DFT results

LDA gives hcp Pb (P6_3/mmc) a volume of 28.7 Å³ per atom. Measurements on it find a volume of 29.31 Å³/atom (diffraction). PBEsol predicts that the (111) surface of Ta3Cu (Pm-3m) (7.0 Å film) has a surface energy of 2.52 J/m².